First-principles data

Task: estimate the r2SCAN+rVV10 result for the BeO(10-10) [P6_3mc]/BaCO3(001) [Pnma] interface, coincidence cell 3.
Answer: ideal work of separation 0.423 J/m^2, smallest cross-interface atomic separation 1.70 Å and potential step due to the interface dipole 1.36 eV

Task: estimate the r2SCAN with HSE06's edges result for Be2Ni4Zn [#107] (partner: GaN(10-10)).
Answer: electron injection barrier E_CBM − E_F at the junction with GaN(10−10) (r2SCAN, HSE06-corrected band edges) 1.59 eV and hole injection barrier E_F − E_VBM at the junction with GaN(10−10) (r2SCAN, HSE06-corrected band edges) 1.60 eV

Q: What does r2SCAN+rVV10 give for P-3m1 TiSe2(0001) on P4/mmm TaRu(101)?
A: The ideal work of separation is 1.89 J/m^2, the smallest cross-interface atomic separation is 2.50 Å and the Φ(TiSe2) − Φ(TaRu) is 0.831 eV.

Q: What does r²SCAN give for hexagonal ZrO [P-62m]?
A: The volume is 12.9 Å³ per atom.
In experiments on ZrO (Fm-3m), the volume is 12.33 Å³/atom (diffraction).